* Y₃GaSe₄S₂ in P1, (001) in-plane biaxial strain of +2.4%: DFT-HSE06 calculated minimum vertical band gap 2.567 eV
* rhombohedral Se in R-3: DD-r2SCANH calculated minimum vertical band gap 2.553 eV; vs experiment: Se (P3221): smallest direct gap 1.95 eV (at an unstated temperature)
* GeSn2S4Se2 in C2/m: r2SCAN+D3(BJ) calculated minimum vertical band gap 1.108 eV
* SrLa₂SnO₆ in R3, (0001) in-plane biaxial strain of -1%: DFT-PBEsol calculated minimum vertical band gap 3.850 eV
* stannane in I4̄3m: HSE06+D3 calculated minimum vertical band gap 7.099 eV, directional harmonic mean hole mass ⟨1/mh*⟩⁻¹ 1.054 m₀
* Zn₄O₃S in I4̄2m, uniaxial strain ε = -1.6% along [110]: optB88-vdW calculated minimum vertical band gap 0.980 eV
* AgScSeS in R3m, at the lattice parameters of AgInSeS: HSEsol calculated minimum vertical band gap 2.720 eV
* C₅H₅BO₄ in P2₁/c: GW (G₀W₀@r2SCAN) calculated minimum vertical band gap 5.329 eV
* rock-salt CdS in Fm-3m, +3.6% biaxial strain in the (111) plane: DFT-r2SCAN calculated minimum vertical band gap 1.672 eV; vs experiment: unstrained CdS (wurtzite, P63mc): band gap 2.5 eV
* LiCa₂AgCl₆ in R3, (0001) in-plane biaxial strain of +2%: DFT-HSE06 calculated minimum vertical band gap 5.255 eV, directional harmonic mean hole mass ⟨1/mh*⟩⁻¹ 2.810 m₀, E(ε) − E(0) 1.861 meV/atom, average in-plane stress (tensile positive) 0.885 GPa
* sulfur trioxide in P4̄2₁c, 4 GPa: LC-ωPBE calculated minimum vertical band gap 13.62 eV
* LuSiO in R-3m: DFT-PBEsol calculated minimum vertical band gap 1.029 eV